alpha-ditantalum carbide, biaxial ε_∥ = +3%, (11-20) plane
functional: HSE06
density of states within about 0.2 eV of the Fermi level: 0.154 states/eV per atom

MgAu2SiS4 (I-42m)
functional: r²SCAN
mean electron effective mass: 0.17 m_e

MgHfNi4 (F-43m)
functional: PET-MAD-S 1.6 (machine-learned potential)
volume: 13 Å³/atom

NiCr2TiO6 (R3)
functional: r²SCAN
formation energy: -2.4 eV/atom

SrRu2O6 (P-31m)
functional: LDA
volume: 13 Å³/atom

Cd3Zn2Se3Te2 (R3m)
functional: HSE06
density of states within about 0.2 eV of the Fermi level: 0.133 states/eV per atom

CrAsSe (Pca21), collinear uudd ordering
functional: PBEsol
calculated band gap: 0.7 eV

La3AsS3 (P21/m)
functional: r2SCAN+SOC
volume: 29 Å³/atom

TaVNi8 (Pmmm)
functional: SG4
calculated band gap: 0.0 eV

silver tetrathioarsenate (Pmn21), biaxial ε_∥ = -1%, (100) plane
functional: PET-OMat-S (machine-learned potential)
volume: 23 Å³/atom
measured: unstrained Ag3AsS4 (Pmn21): volume 22.33 Å³/atom (diffraction)

BaLaNO (Pca21)
functional: PBEsol
formation energy: -1.9 eV/atom

Cu4PtAl5 (P4/mmm)
functional: PBEsol
formation energy: -0.3 eV/atom

Co2C (Pnnm), -0.75% uniaxial strain along [100]
functional: PET-OMAD-S (machine-learned potential)
energy relative to the unstrained cell: 0.296 meV/atom
uniaxial stress, positive in tension: -1.401 GPa

Cs6OSe2 (P-3m1)
functional: PBEsol
volume: 37 Å³/atom

Nb2MoReSe8 (P3m1)
functional: r2SCAN+rVV10
density: 7.095 g/cm³
mean distance to the nearest neighbour: 2.558 Å
lattice constant a: 3.408 Å
lattice constant c: 25.59 Å
mean distance from the Se site to its 3 nearest neighbours: 2.559 Å

C26H8Br2F14N2O4 (P-1), at a pressure of 1 GPa
functional: HSE06+D3
calculated smallest direct gap: 2.514 eV

Hf3ZrS5Te3 (P3m1), biaxial ε_∥ = +1.6%, (0001) plane
functional: sX-LDA
remark: doubtful: the gap is so narrow that the bands may be crossed or inverted
calculated band gap: 0.0 eV

YGa3N4 (Pmm2)
functional: PBEsol
calculated band gap: 1.4 eV

CrPt (Pmma), biaxial ε_∥ = -2%, (001) plane
functional: PBEsol
volume: 13 Å³/atom

C3H12AlN (R3m), cell parameters taken from C3H12GaN
functional: HSE06+D3(BJ)
calculated band gap: 6.6 eV

UCoP2 (I4/mmm)
functional: PET-OMat-S (machine-learned potential)
remark: without LO-TO splitting
highest zone-center phonon frequency: 353 cm-1

Cd4PbS3Te2 (Cm)
functional: r²SCAN
remark: doubtful
hole mass (harmonic mean over directions): 1.363 m_e

vanadium hemicarbide (P-3m1)
functional: TPSS
remark: doubtful: it includes the strain energy of another functional's geometry
formation energy: -0.5 eV/atom
measured: V2C (phase not stated): formation enthalpy -147.4 kJ/mol

Au7Pd2In2 (Immm)
functional: r²SCAN
density: 14.96 g/cm³
mean distance to the nearest neighbour: 2.818 Å
lattice constant a: 4.127 Å
lattice constant b: 7.767 Å
lattice constant c: 12.61 Å
mean distance from the Pd site to its 12 nearest neighbours: 2.902 Å

MoCo2Ti (I-4m2), at 10 GPa
functional: LDA
remark: doubtful: it includes the strain energy of another functional's geometry
enthalpy relative to the I4/mmm structure: 67.69 meV/atom

CsK2Ag3C6 (C2/m)
functional: evGW0@r2SCAN
calculated band gap: 4.5 eV

Au4Ge (I4/m), on the lattice of Au4Sn
functional: HSE06
density of states within about 0.2 eV of the Fermi level: 0.318 states/eV per atom

Y4HfAu5 (P4/mmm)
functional: LDA
remark: doubtful
density of states within about 0.2 eV of the Fermi level: 0.812 states/eV per atom

Nb6CuP2 (P-62m)
functional: r²SCAN
volume: 16 Å³/atom

CaPdP (P63/mmc), biaxial ε_∥ = +2%, (10-10) plane
functional: PBEsol
density of states within about 0.2 eV of the Fermi level: 0.594 states/eV per atom
energy relative to the unstrained cell: 6.505 meV/atom
mean in-plane stress, positive in tension: 2.641 GPa

In6NSb2PAs2 (Cm), +2.4% biaxial strain in the (001) plane
functional: HSE06
calculated band gap: 0.0 eV

KO3I (P21/m)
functional: HSE06
calculated band gap: 4.2 eV
measured: KO3I (P1): optical gap 4.02 eV (single crystal, 298 K, optical absorption edge)